Calculated properties

| formula | symmetry | case | theory | remark | result | experimental value |
|---|---|---|---|---|---|---|
| TiSnPtS6 | R3 | - | rev-vdW-DF2 | - | formation energy per atom -0.75 eV/atom | - |
| Cu₂KRbC₄ | P-4m2, #115 | at 2 gigapascals | DFT-LDA | - | electron effective mass 0.37 mₑ | - |
| MoS₂ | P6₃mc, #186 | - | r2SCAN+D3(BJ) | - | atomic volume 17.7 Å3/atom | MoS2 (R3m): volume 17.61 Å³/atom (diffraction) |
| ZnBe₂Mg₂Te₅ | R3m, #160 | at 0.5 gigapascals | GGA-PBEsol | - | density of electronic states g(E) within roughly 0.2 eV on either side of the Fermi level 0.251 states/eV per atom | - |
| AlMg₂SbN₄ | Pmn2₁, #31 | - | GGA-PBEsol | - | directional harmonic mean hole mass ⟨1/mh*⟩⁻¹ 1.395 mₑ | - |
| Sc3Au2Al2Zn2 | Cm | - | SevenNet-0 (machine-learned potential) | - | formation energy per atom -0.63 eV/atom | - |
| YbBr₂ | P-3m1, #164 | - | HSE06+D3 | - | mean nearest-neighbour (NN) spacing 2.872 angstrom; cell length a 4.206 angstrom; cell parameter along the c axis 6.352 angstrom; ⟨dNN⟩ (Br site, 3-fold coordination) 2.872 angstrom | - |
| Ti4NiGaN2 | P-6m2 | -1.5% uniaxial strain along [1-100], other dimensions held | LAK | - | density of electronic states g(E) within roughly 0.2 eV on either side of the Fermi level 0.609 states/eV per atom | - |
| Sn₃Ag₃Y₃SrBa₂ | Imm2, #44 | +2% isotropic strain within the (100) plane | r²SCAN | - | first-shell Sr bond distance (max.) 3.344 angstrom; out-of-plane strain ε⊥ for the (100) orientation -1.846 % | - |
| MgCdSe2 | P4/mmm | - | HSE | - | elastic modulus C33 120.6 GPa; elastic modulus C44 36.66 GPa; Poisson's ratio (Voigt–Reuss–Hill average) 0.265; polycrystalline longitudinal sound velocity 4.605 km/s; polycrystalline transverse sound velocity 2.603 km/s; Debye temperature derived from elastic moduli 308.2 K | - |
| SnCdBe₄S₆ | P2/m, #10 | - | PET-OMat-S (machine-learned potential) | doubtful: it relaxed to a cell whose proportions differ from the given one's by over 8% | minimum optical phonon frequency ω_min at the Γ point (imaginary modes negative) -239.5 cm⁻¹ | - |
| Ga₂ZnS₂TeSe | P1, #1 | - | RS-DDH | - | photon energy at which the absorption coefficient reaches 10 μm⁻¹ 3.176 eV; optical reflectivity at a wavelength of 589 nm 22.28 %; real part of the complex refractive index at 589 nm 2.788; extinction coefficient κ (λ = 589 nm) 0.000; real part of the complex refractive index at 193 nm 2.455; extinction coefficient κ (λ = 193 nm) 2.102 | - |
| stannite-type CuMn2InSe4 | I-42m | +1% uniaxial strain along [110], other dimensions held | r2SCAN+rVV10 | - | magnetization M 0.00 μB/atom | - |
| SbGaS3 | R3m | - | N12 | - | directional harmonic mean hole mass ⟨1/mh*⟩⁻¹ 0.795 mₑ | - |
| In₂Ni₃Pd₂ | C2/m, #12 | - | GGA-PBEsol | - | atomic volume 14.1 Å3/atom | - |
| TeS₂ | R-3m, #166 | - | HSE06+D3(BJ) | - | calculated band gap 0.79 eV | - |
| Fe₂La₃N₆ | I4/mmm, #139 | - | PET-OMat-S (machine-learned potential) | - | elastic modulus C44 59.18 GPa; Poisson's ratio (Voigt–Reuss–Hill average) 0.280; polycrystalline longitudinal sound velocity 5.909 km/s; polycrystalline transverse sound velocity 3.266 km/s; Debye temperature derived from elastic moduli 455.4 K | - |
| Hg₄Mg₃Se₇ | R3m, #160 | - | HSE12 | - | atomic volume 28.0 Å3/atom | - |
| Ag₂Ce₂O₂TeS | Imma, #74 | - | r²SCAN | - | formation energy per atom -2.09 eV/atom | - |
| Al₃Ga₅TeSe₇ | P3m1, #156 | -0.75% isotropic strain within the (0001) plane | DFT-LDA | doubtful | electron effective mass 0.15 mₑ | - |
| InLuSe₂ | R-3m, #166 | - | GGA-PBEsol | - | electron effective mass 0.56 mₑ | - |
| Al₅In₂As₄P₃ | R3m, #160 | at 2 gigapascals | HSE | - | cell length a 3.999 angstrom; cell parameter along the c axis 68.81 angstrom; ρ_calc 3.957 g/cm³; mean nearest-neighbour (NN) spacing 2.431 angstrom; shortest bond length from Al to its first coordination sphere 2.354 angstrom; first-shell Al bond distance (max.) 2.446 angstrom | - |
| Hf2OCl5 | I4/mmm | - | GGA-PBEsol | - | density of electronic states g(E) within roughly 0.2 eV on either side of the Fermi level 0.309 states/eV per atom | - |
| Sc2Se2Te | Immm | +1% biaxial strain in the (001) plane, other dimensions held | HSE | - | calculated band gap 1.57 eV | - |